Calculated properties

cubic perovskite strontium metagermanate, pressure: 10 GPa
functional: rSCAN
computed band gap: 1.37 eV
experiment: SrGeO3 (cubic perovskite, Pm-3m) at ambient pressure: band gap = 2.8 eV

CsNa2BiBr6 in R3, (0001) plane strained biaxially by +2.4%
functional: r2SCAN+D4
computed band gap: 3.82 eV

VW3N4 in Amm2
functional: r2SCAN
computed band gap: 0.00 eV

Ti2WMoC4 in P2/m
functional: AM05
computed band gap: 0.00 eV

tetragonal tungstia in P4/ncc, -1.5% axial strain in the [110] direction
functional: rev-vdW-DF2
computed band gap: 1.27 eV
experiment: unstrained WO3 (P21/c): band gap = 2.7 eV (indirect)

Zn5S2Se3 in Imm2
functional: r2SCAN50
computed band gap: 5.28 eV
experiment: ZnS0.4Se0.6 (alloy, F-43m): band gap = 2.83 eV (film, optical transmittance)

MoO3 (molybdic anhydride) in R-3c
functional: HSE06
computed band gap: 1.36 eV
experiment: MoO3 (orthorhombic alpha-MoO3, Pnma): band gap = 3.2 eV

Sc4Al2CN in P-3m1
functional: LDA (VWN)
computed band gap: 0.00 eV

PbCd2Te3 in Imm2
functional: r2SCAN
computed band gap: 1.53 eV

Y2AsSe in Pmmn
functional: HSE06
computed band gap: 0.00 eV

BaCu2GeS4 in P3_121, pressure: 2 GPa
functional: HSE06
computed band gap: 2.48 eV
experiment: BaCu2GeS4 (P3121) at ambient pressure: band gap = 2.49 eV (UV-vis diffuse reflectance)

stannite-type Cu2CdGeTe4, in the Cu2CdSnTe4 lattice
functional: r2SCAN
computed band gap: 0.00 eV

Mo2InGaO6 in Pm
functional: HSE06
remark: doubtful
computed band gap: 0.77 eV

Tl2Ga2AlAs5 in R3m
functional: HSEsol
computed band gap: 0.00 eV

Zn2GeO4 in I-42m
functional: DD-r2SCANH
computed band gap: 5.50 eV
experiment: Zn2GeO4 (R-3): band gap = 4.68 eV

Sb2S3 in P21/c, -1.6% biaxial strain in the (010) plane
functional: HSE06+D3(BJ)
computed band gap: 2.18 eV
experiment: unstrained Sb2S3 (stibnite, Pnma): band gap = 1.72 eV

Sr2CuO2Cl in R-3m
functional: r2SCAN
computed band gap: 2.86 eV

ZrMoC in P31m, in the TiMoC lattice
functional: HSE06
computed band gap: 0.00 eV

Li2TiF6 (lithium hexafluorotitanate) in P-31m
functional: r2SCAN-L
computed band gap: 4.64 eV

La2Cd4Zn2GaSn in C222, in the La2Au4Zn2GaSn lattice
functional: PBEsol
computed band gap: 0.00 eV

CsRb3Te2 in P-4m2
functional: r2SCAN+D3(BJ)
computed band gap: 2.16 eV

TiVMo6 in P4/mmm
functional: PBEsol
computed band gap: 0.00 eV

AgCuZn4 in P4/mmm
functional: LDA
computed band gap: 0.00 eV

ordered Ge0.5Si0.5O2 in P222_1
functional: HSE06
computed band gap: 6.56 eV

W3V in Fm-3m
functional: revTPSS
computed band gap: 0.00 eV

TaNi3 in Pm-3m
functional: r2SCAN
computed band gap: 0.00 eV

MgZn2Al3 in Cmmm, in the MgZn2Ga3 lattice
functional: HSE06
computed band gap: 0.00 eV

Zr3Pd4P4 in I-42m
functional: LDA
computed band gap: 0.00 eV

AgAcPH in P4/nmm
functional: HSE06
computed band gap: 0.51 eV

CaGeIn4O8 in R3m
functional: HSE06
computed band gap: 1.92 eV

SNF in P-42_1c, pressure: 4 GPa
functional: vdW-DF3-opt1
computed band gap: 3.00 eV

ZnTlInSnP4 in I-4
functional: LDA (VWN)
remark: doubtful: the gap is so narrow that the bands may be crossed or inverted
computed band gap: 0.10 eV